First-principles data

1. trigonal Te (P3121): rSCAN (remark: without LO-TO splitting) highest-frequency Γ mode without LO–TO splitting 141 cm⁻¹ [experimental value: highest zone-centre phonon 140 cm⁻¹ (trigonal, 300 K, Raman scattering)]
2. intermetallic PdFe (R-3m): EAM (force field) (remark: without LO-TO splitting) highest-frequency Γ mode without LO–TO splitting 245 cm⁻¹
3. hafnium sulfide HfS₂, sheet: DFT-r2SCAN (remark: without LO-TO splitting) highest-frequency Γ mode without LO–TO splitting 328 cm⁻¹
4. intermetallic IrCoNiAl (F-43m): PET-OMat-S (machine-learned potential) (remark: without LO-TO splitting) highest-frequency Γ mode without LO–TO splitting 324 cm⁻¹
5. calcium zirconium titanium oxide Ca₂ZrTiO₆ (Amm2): rigid-ion Morse (force field) (remark: doubtful: it relaxed to a cell whose proportions differ from the given one's by over 8%; without LO-TO splitting) highest-frequency Γ mode without LO–TO splitting 1024 cm⁻¹
6. InB₄N₃As₂ (Cm): PET-OMAD-S+D3(BJ) (machine-learned potential) (remark: without LO-TO splitting) highest-frequency Γ mode without LO–TO splitting 1323 cm⁻¹
7. lithium indium telluride LiInTe₂ (R3m): DFT-PBE (remark: without LO-TO splitting) highest-frequency Γ mode without LO–TO splitting 342 cm⁻¹
8. mercury oxide Hg₂O (Pn-3m): RPBE (remark: without LO-TO splitting) highest-frequency Γ mode without LO–TO splitting 356 cm⁻¹
9. AlGaAsSb (P3m1): PET-MAD-S 1.6 (machine-learned potential) (remark: without LO-TO splitting) highest-frequency Γ mode without LO–TO splitting 356 cm⁻¹
10. pyrargyrite Ag₃SbS₃: DFT-r2SCAN (remark: without LO-TO splitting) highest-frequency Γ mode without LO–TO splitting 335 cm⁻¹ [experimental value: highest zone-centre phonon 322 cm⁻¹ (powder, 77 K, infrared absorption)]
11. cadmium mercury beryllium telluride CdHgBe₂Te₄ (P3m1): PET-OMat-S (machine-learned potential) (remark: without LO-TO splitting) highest-frequency Γ mode without LO–TO splitting 469 cm⁻¹
12. half-Heusler PdScSb, ε_biax = +2.25% in the (110) plane: SevenNet-l3i5+D3(BJ) (machine-learned potential) (remark: without LO-TO splitting) highest-frequency Γ mode without LO–TO splitting 217 cm⁻¹
13. V₃S₄Se₂ (P-3m1), in the unit cell of Sn₃S₄Se₂: rVV10 (remark: without LO-TO splitting) highest-frequency Γ mode without LO–TO splitting 214 cm⁻¹
14. intermetallic RhCoAl₂ (P4/mmm): MACE-MPA-0 (machine-learned potential) (remark: without LO-TO splitting) highest-frequency Γ mode without LO–TO splitting 367 cm⁻¹
15. indium phosphide InP, ε_biax = +0.5% in the (001) plane: DFT-PBE (remark: without LO-TO splitting) highest-frequency Γ mode without LO–TO splitting 282 cm⁻¹ [experimental value: InP (F-43m): highest zone-centre phonon 304 cm⁻¹ (at room temperature, by Raman scattering, on a single crystal)]
16. AlGaNP (R3m), 2.5 GPa: DFT-PBEsol (remark: without LO-TO splitting) highest-frequency Γ mode without LO–TO splitting 551 cm⁻¹